First-principles data

formula, space group, system, functional, result, experiment
K3ScF2Cl4, I4/mmm, -, r²SCAN, E_form -2.61 eV atom⁻¹, -
Hf1 N3 V1 Zr1, P3m1, -, SevenNet-0 (machine-learned potential), lowest zone-center optical phonon frequency (negative if imaginary) 43.61 cm⁻¹, -
Ge1 Si1 Zr2, Pmmm, -, r²SCAN, theoretical E_g 0.00 eV, -
K2MgSnF6, C2/m, -, GGA-PBE, isotropic shear modulus μ (Hill approximation) 17.60 GPa; polycrystalline Young's modulus (Hill) 46.26 GPa; Hill-averaged Poisson ratio 0.314; longitudinal wave speed c_L in a polycrystal 4.351 km/s; S-wave velocity of the polycrystalline material 2.266 km/s, -
barium titanate, Amm2, under biaxial strain of -2.4% in the (001) plane, GGA-PBEsol, lattice constant a 3.860 Å; b lattice parameter 5.519 Å; lattice parameter c 5.753 Å; density ρ 6.320 g/cm3; mean nearest-neighbor separation 2.059 Å; shortest bond length from Ba to its first coordination sphere 2.739 Å, "BaTiO3 (Amm2): a = 3.99, b = 5.669, c = 5.682 Å (diffraction, on the paper's own axes); unstrained BaTiO3 (tetragonal, P4mm): density 6.08 g/cm³ (293 K)"
L12 MnNi3, Pm-3m, -0.5% biaxial strain in the (111) plane, PET-OMat-S (machine-learned potential), E(ε) − E(0) 0.718 meV/atom; mean biaxial stress (tension positive) -2.066 GPa, -
Al2 Se1 Te1, Fmmm, -, GGA-PBE, theoretical E_g 0.00 eV, -
Al2 O6 Sc1 Y1, P4/mmm, -, MACE-MPA-0 (machine-learned potential), E_form -3.17 eV atom⁻¹, -